trigonal Al3P2Sb (#156) was studied in PBEsol, where its C44 equals 32.36 GPa, its Poisson's ratio νH in the Hill approximation equals 0.278, its Vickers hardness (empirical model) equals 5.622 GPa, its vL (polycrystal) equals 6.184 km/s, its S-wave velocity of the polycrystalline material equals 3.431 km/s and its ΘD (elastic) equals 399.2 K.

NaPd4Sb2 (R-3m) was studied in SevenNet-0 (machine-learned potential), where its C44 equals 10.36 GPa, its Poisson's ratio νH in the Hill approximation equals 0.405, its vL (polycrystal) equals 3.130 km/s, its S-wave velocity of the polycrystalline material equals 1.252 km/s and its ΘD (elastic) equals 154.9 K.

tetragonal TiSnSr3O7 (#107) was studied in rigid-ion Morse (force field), where its C44 equals 57.43 GPa, its Poisson's ratio νH in the Hill approximation equals 0.276, its vL (polycrystal) equals 6.348 km/s, its S-wave velocity of the polycrystalline material equals 3.531 km/s and its ΘD (elastic) equals 488.2 K.

trigonal lithium indium diselenide (#156) was studied in PBEsol, where its C44 equals 7.90 GPa, its Poisson's ratio νH in the Hill approximation equals 0.335, its vL (polycrystal) equals 3.201 km/s, its S-wave velocity of the polycrystalline material equals 1.594 km/s and its ΘD (elastic) equals 180.5 K. Experimentally, LiInSe2 (Pna21) has a Debye temperature of 265 K (calorimetric, adiabatic microcalorimetry from 2 K).

tetragonal AlGa2YN4 (#111) was studied in SevenNet-l3i5 (machine-learned potential), where its C44 equals 72.81 GPa.

CrTiWN3 (P-3m1) was studied in PET-OMat-S (machine-learned potential), where its C44 equals 93.43 GPa, its Poisson's ratio νH in the Hill approximation equals 0.361, its vL (polycrystal) equals 6.536 km/s, its S-wave velocity of the polycrystalline material equals 3.046 km/s and its ΘD (elastic) equals 481.3 K.

L10 ZnPt was studied in PET-OMat-S (machine-learned potential), where its C44 equals 77.14 GPa, its Poisson's ratio νH in the Hill approximation equals 0.335, its vL (polycrystal) equals 4.159 km/s, its S-wave velocity of the polycrystalline material equals 2.070 km/s and its ΘD (elastic) equals 282.8 K.

tetragonal CoFeCaP2 (#119) was studied in PET-OMat-S (machine-learned potential), where its C44 equals 81.24 GPa.

Within PET-OMAD-S (machine-learned potential), rhombohedral ZnK4PAs (#160) is found to have a C44 of 3.76 GPa.

Within MACE-MPA-0 (machine-learned potential), Ti3Co3Ge2Si (P-62m) is found to have a C44 of 109.3 GPa.

Within rigid-ion Morse (force field), CaZnO2 (P3m1) is found to have a C44 of 3.02 GPa, a Poisson's ratio νH in the Hill approximation of 0.446, a vL (polycrystal) of 5.260 km/s, a S-wave velocity of the polycrystalline material of 1.641 km/s and a ΘD (elastic) of 225.8 K.

Ga2AlAs3 (I-4m2) (on the lattice of In2AlAs3) was studied in PBE, where its C44 equals 37.14 GPa, its Poisson's ratio νH in the Hill approximation equals 0.095, its vL (polycrystal) equals 4.275 km/s, its S-wave velocity of the polycrystalline material equals 2.861 km/s and its ΘD (elastic) equals 308.6 K.

trigonal BiSbTe2 (#156) was studied in PBE+D3(BJ) (remark: doubtful), where its C44 equals 42.01 GPa and its Poisson's ratio νH in the Hill approximation equals 0.241.

PtCd2 (Fm-3m) was studied in PBE, where its C44 equals 16.54 GPa.

Within SevenNet-l3i5 (machine-learned potential), tetragonal ordered In0.2Ga0.8As (#119) is found to have a C44 of 33.78 GPa, a Poisson's ratio νH in the Hill approximation of 0.289, a Vickers hardness (empirical model) of 4.231 GPa, a vL (polycrystal) of 4.296 km/s, a S-wave velocity of the polycrystalline material of 2.340 km/s and a ΘD (elastic) of 266.0 K.

rhombohedral ordered Ga0.5Al0.5Sb (#160) was studied in PET-OMat-S (machine-learned potential), where its C44 equals 26.05 GPa, its Poisson's ratio νH in the Hill approximation equals 0.246, its Vickers hardness (empirical model) equals 4.439 GPa, its vL (polycrystal) equals 4.314 km/s, its S-wave velocity of the polycrystalline material equals 2.504 km/s and its ΘD (elastic) equals 265.9 K. Experimentally, Ga0.5Al0.5Sb (alloy, F-43m) has a Knoop hardness of 3.29 GPa (polycrystal).

Within MACE-MPA-0 (machine-learned potential), trigonal NbHfN2 (#156) (remark: doubtful: it relaxed to a cell whose proportions differ from the given one's by over 8%) is found to have a C44 of 42.85 GPa, a Poisson's ratio νH in the Hill approximation of 0.411, a vL (polycrystal) of 5.301 km/s, a S-wave velocity of the polycrystalline material of 2.065 km/s and a ΘD (elastic) of 291.1 K.

rhombohedral Zn2AuPtGe2 (#160) was studied in PET-OMat-S (machine-learned potential), where its C44 equals 9.52 GPa, its Poisson's ratio νH in the Hill approximation equals 0.438, its vL (polycrystal) equals 3.322 km/s, its S-wave velocity of the polycrystalline material equals 1.104 km/s and its ΘD (elastic) equals 140.7 K.

tetragonal PbHfBa2O6 (#123) was studied in MACE-MPA-0 (machine-learned potential), where its C44 equals 64.52 GPa.

Within MACE-MPA-0 (machine-learned potential), Ru3Fe3S8 (R-3m) is found to have a C44 of 52.91 GPa.

Within PBEsol, cubic FeTiTe (#216) is found to have a C44 of 70.27 GPa, a Poisson's ratio νH in the Hill approximation of 0.284, a vL (polycrystal) of 5.896 km/s, a S-wave velocity of the polycrystalline material of 3.239 km/s and a ΘD (elastic) of 423.6 K.

B2 GaRu (#221) was studied in PBEsol, where its C44 equals 125.2 GPa, its Poisson's ratio νH in the Hill approximation equals 0.304, its vL (polycrystal) equals 5.870 km/s, its S-wave velocity of the polycrystalline material equals 3.117 km/s and its ΘD (elastic) equals 436.9 K.

Within MACE-MPA-0+D3(BJ) (machine-learned potential), Hf2ZrSSe5 (P3m1) is found to have a C44 of 10.55 GPa.

Within MACE-MPA-0 (machine-learned potential), tetragonal ordered Hf0.2Zr0.8N (#87) is found to have a C44 of 103.3 GPa, a Poisson's ratio νH in the Hill approximation of 0.285, a vL (polycrystal) of 7.127 km/s, a S-wave velocity of the polycrystalline material of 3.909 km/s and a ΘD (elastic) of 564.7 K.

trigonal AlTlPAs (#156) was studied in PBE+D3, where its C44 equals 23.26 GPa, its Poisson's ratio νH in the Hill approximation equals 0.288, its vL (polycrystal) equals 4.188 km/s, its S-wave velocity of the polycrystalline material equals 2.285 km/s and its ΘD (elastic) equals 258.1 K.

rhombohedral PdCoGe2Si2 (#166) was studied in SevenNet-l3i5 (machine-learned potential), where its C44 equals 15.44 GPa.

Within LDA, trigonal sulfur (#152) (remark: doubtful: it relaxed to a cell whose proportions differ from the given one's by over 8%) is found to have a C44 of 27.33 GPa and a Poisson's ratio νH in the Hill approximation of 0.272. In experiments on S (amorphous, glassy), the Poisson's ratio is 0.379 (273 K).

trigonal Ga6PAs5 (#156) was studied in PET-OMAD-S+D3(BJ) (machine-learned potential), where its C44 equals 32.47 GPa, its Poisson's ratio νH in the Hill approximation equals 0.269, its Vickers hardness (empirical model) equals 5.927 GPa, its vL (polycrystal) equals 4.848 km/s, its S-wave velocity of the polycrystalline material equals 2.724 km/s and its ΘD (elastic) equals 324.3 K.

Within SevenNet-0 (machine-learned potential), L10 PtCo (#123) is found to have a C44 of 95.48 GPa, a Poisson's ratio νH in the Hill approximation of 0.353, a vL (polycrystal) of 4.431 km/s, a S-wave velocity of the polycrystalline material of 2.111 km/s and a ΘD (elastic) of 296.2 K.

rhombohedral Al2Ga5YO12 (#146) was studied in GFN1-xTB (tight binding), where its C44 equals 16.30 GPa, its Poisson's ratio νH in the Hill approximation equals 0.400, its vL (polycrystal) equals 5.482 km/s, its S-wave velocity of the polycrystalline material equals 2.237 km/s and its ΘD (elastic) equals 344.7 K.

Within MACE-MPA-0 (machine-learned potential), tetragonal HgPbTe2 (#123) (using the CdHgTe2 cell parameters) is found to have a C44 of 8.28 GPa and a Poisson's ratio νH in the Hill approximation of 0.372.

rhombohedral Zn4Mg3O7 (#160) (R3m atomic arrangement with 29% mixed pairs) was studied in rigid-ion Morse (force field), where its C44 equals 29.71 GPa, its Poisson's ratio νH in the Hill approximation equals 0.385, its vL (polycrystal) equals 6.404 km/s, its S-wave velocity of the polycrystalline material equals 2.770 km/s and its ΘD (elastic) equals 408.7 K.